monoclinic Sr2CaWO6 / BEEF-vdW / formation enthalpy: -2.87 eV/atom
perovskite KCuF3 [#140] / r2SCANh / calculated Eg (direct): 3.28 eV
rhombohedral Cr2O3 [#167] / revPBE+D3 (remark: of the electrons alone, at long wavelengths) / refractive index: 3.11 / birefringence: 0.119 [expt.: refractive index 2.5 (at 589.3 nm, 293 K)]
rhombohedral BiI3 [R-3] / B3LYP (remark: it relaxed far from the starting structure) / calculated Eg: 3.57 eV [expt.: optical gap 1.67 eV (rhombohedral R-3, single crystal)]
inverse spinel NiFe2O4 [#74] / r2SCAN+rVV10 / average volume per atom: 10.1 Å3/atom
tetragonal Ta5Ge3 [#140] / DFT-r2SCAN / a: 6.635 Å / cell length c: 12.030 Å [expt.: a = 6.6, c = 12.01 Å (α, tetragonal)]
monoclinic NiPS3 [#12] / rVV10 / average volume per atom: 18.9 Å3/atom
cubic Pd2ZrGa [#225] / DFT-PBE / a: 6.458 Å [expt.: a = 6.375 Å (polycrystal, powder XRD)]
tetragonal TiRh [#123] / LAK / Ti spin moment: 0.29 Bohr magnetons
orthorhombic Sr2SnS3F2 [#62] / DFT-PBEsol / formation enthalpy: -2.21 eV/atom
SrBi2O6 [P-31m], on the r2SCAN structure / G₀W₀@HSE06 / calculated Eg (direct): 3.78 eV
A15 Nb3Sn [Pm-3n] / B3LYP / formation enthalpy: -0.13 eV/atom [expt.: NbSn0.3333 (alloy, Pm-3n): formation enthalpy -21.59 kJ/mol (298 K, Knudsen effusion mass spectrometry at high temperature)]